Calculated properties

Within PBE, the v(P)^× defect (next to 3 Nb and 3 Ta) in TaNb2P3 (P-6m2) (supercell of 24 atoms) is found to have an electronic DOS in a window of about ±0.4 eV centered on the Fermi energy of 0.407 states/eV per atom.
Mo6GaAl (Pm-3) was studied in PW91, where its electronic DOS in a window of about ±0.4 eV centered on the Fermi energy equals 0.440 states/eV per atom.
Within SCAN, WMoTe4 (P2_1/m) is found to have an electronic DOS in a window of about ±0.4 eV centered on the Fermi energy of 0.287 states/eV per atom.
The Si(C)^× defect (next to 3 Mo and 1 Si) in MoSi2C3 (P3m1) (supercell of 24 atoms) was studied in PBEsol, where its electronic DOS in a window of about ±0.4 eV centered on the Fermi energy equals 0.340 states/eV per atom.
Within PBE, the v(Ta)^× defect in TaMo3N4 (P-3m1) (supercell of 32 atoms) is found to have an electronic DOS in a window of about ±0.4 eV centered on the Fermi energy of 0.387 states/eV per atom.
Within PBE, the Cd(Ga) defect in GaBi (P4/nmm) (dopant: Cd, 6.25%) is found to have an electronic DOS in a window of about ±0.4 eV centered on the Fermi energy of 0.412 states/eV per atom.
Within r2SCAN, the Pb(Ag) defect in Mg2PdAg (P4/mmm) (1 out of 8) is found to have an electronic DOS in a window of about ±0.4 eV centered on the Fermi energy of 0.303 states/eV per atom.
Within PBE, O substituting for N (next to 3 Ta and 3 W) in Ta3WN4 (P-6m2) (25% O) is found to have an electronic DOS in a window of about ±0.4 eV centered on the Fermi energy of 0.292 states/eV per atom.
Ge substituting for B (site 2 of 3) in CrAlB3 (Cm) (1 in 18) was studied in PBEsol, where its electronic DOS in a window of about ±0.4 eV centered on the Fermi energy equals 0.266 states/eV per atom.
The Sb(Pb) defect in TiPbS2Se2 (P3m1) (1 out of 4) was studied in r2SCAN+rVV10, where its electronic DOS in a window of about ±0.4 eV centered on the Fermi energy equals 0.303 states/eV per atom.
Within PBE, the Au(Pt) defect in MnP-type PtSi (1 out of 16) is found to have an electronic DOS in a window of about ±0.4 eV centered on the Fermi energy of 0.272 states/eV per atom.
The v(Zn)^× defect in CuZnCl4 (P-4m2) (supercell of 24 atoms) was studied in PBE+D3(BJ) (remark: doubtful: the run may have ended in a false, metastable or unconverged electronic or spin state), where its electronic DOS in a window of about ±0.4 eV centered on the Fermi energy equals 0.906 states/eV per atom, its spin polarisation of the electronic states near the Fermi level equals -21.23 %, its net magnetic moment of the simulation cell (spin only) equals 3.098 Bohr magnetons and its maximum local spin moment equals 0.386 Bohr magnetons.
A neutral Al vacancy (site 2 of 5) in Ti3Co4Al5 (Pm) (24-atom cell) was studied in AM05, where its electronic DOS in a window of about ±0.4 eV centered on the Fermi energy equals 0.739 states/eV per atom.
Within PBE, the O(N) defect (site 3 of 3) in YSc5N6 (P-3m1) (dopant: O, 16.7%) is found to have an electronic DOS in a window of about ±0.4 eV centered on the Fermi energy of 0.151 states/eV per atom.
Within rSCAN, TiMoC (P3m1) is found to have an electronic DOS in a window of about ±0.4 eV centered on the Fermi energy of 0.485 states/eV per atom.
Ti substituting for Ta in TaVC2 (R-3m) (1 in 7) was studied in PBEsol, where its electronic DOS in a window of about ±0.4 eV centered on the Fermi energy equals 0.412 states/eV per atom.
Co (Fm-3m) was studied in AM05, where its electronic DOS in a window of about ±0.4 eV centered on the Fermi energy equals 1.220 states/eV per atom, its spin polarisation of the electronic states near the Fermi level equals -60.18 % and its maximum local spin moment equals 1.671 Bohr magnetons. In experiments on Co (cubic close-packed (fcc), nanocrystalline, Fm-3m), the ordered moment is 1.8 μB (film, 21.6 nm, for Co, 300 K, SQUID magnetometry).
Within revTPSS, P substituting for C in Si2CGe (P63mc) (1 in 8) is found to have an electronic DOS in a window of about ±0.4 eV centered on the Fermi energy of 0.193 states/eV per atom.
Y3TiO6 (P-62m) was studied in PBEsol, where its electronic DOS in a window of about ±0.4 eV centered on the Fermi energy equals 0.404 states/eV per atom, its spin polarisation of the electronic states near the Fermi level equals 50.58 % and its maximum local spin moment equals 0.513 Bohr magnetons.
Within PBEsol, the Ge(Bi) defect in half-Heusler MgCuBi (1 out of 8) is found to have an electronic DOS in a window of about ±0.4 eV centered on the Fermi energy of 0.173 states/eV per atom.
TlGaAl2 (P2/m) was studied in PBEsol, where its electronic DOS in a window of about ±0.4 eV centered on the Fermi energy equals 0.436 states/eV per atom.
GaAl3N3P (P3m1) was studied in LAK, where its electronic DOS in a window of about ±0.4 eV centered on the Fermi energy equals 0.034 states/eV per atom.
Li9Al4 (C2/m) was studied in PBEsol, where its electronic DOS in a window of about ±0.4 eV centered on the Fermi energy equals 0.261 states/eV per atom.
Within revPBE, BiSb3 (Fm-3m) (remark: doubtful) is found to have an electronic DOS in a window of about ±0.4 eV centered on the Fermi energy of 0.621 states/eV per atom.